Benchmark for double perovskite Ba2MnWO6 (Fm-3m)

Highest zone-center phonon (calculated without LO-TO splitting). Calculations give 814 cm⁻¹ with PBEsol+U and 815 cm⁻¹ with r²SCAN+U. Experiment gives 810 cm⁻¹ (powder, Raman).

Lattice constant a. Calculations give 8.173 Å with DFT (PBEsol) and 8.317 Å with PBE+U. In the lab it is 8.203 Å (X-ray powder diffraction).

Néel temperature. Calculations give 8.9 K with r²SCAN+U. In the lab it is 9 K (double perovskite), 7.5 K (double perovskite) and 8 K (give or take 1, by magnetic susceptibility, on a powder).